We ran PET-OMAD-S (machine-learned potential) on wurtzite InSb (space group P6₃mc) ((0001)-plane biaxial strain: -1%) and found that its V/N is 34.1 Å3/atom. Measurements on unstrained InSb (F-43m) find a volume of 33.98 Å³/atom (diffraction).
We ran PET-OMat-S (machine-learned potential) on InBAsSb (space group Pmm2) and found that its V/N is 23.2 Å3/atom.
We ran DFT-PBEsol on gallium antimonide (GaSb) and found that its V/N is 28.6 Å3/atom.
We ran PET-MAD-S 1.6 (machine-learned potential) on Hf₄ZrCN₄ (space group R3m) and found that its V/N is 11.9 Å3/atom.
When zirconium rhenium sulfide (ZrReS₄) (space group P6̄m2) ((0001)-plane biaxial strain: +0.5%) is calculated with PBE+D3(BJ), the V/N is 19.6 Å3/atom.
When PbCdPF (space group P4/nmm) is calculated with optB88-vdW, the V/N is 20.8 Å3/atom.
When MgAl3 (space group Cmmm) (+1.5% biaxial strain in the (001) plane) is calculated with MEAM (force field), the V/N is 18.5 Å3/atom.
When Cu (+0.8% strain applied along the [110] axis) is calculated with GFN1-xTB (tight binding), the V/N is 14.0 Å3/atom. In experiments on unstrained Cu (Fm-3m), the volume is 11.81 Å³/atom (diffraction).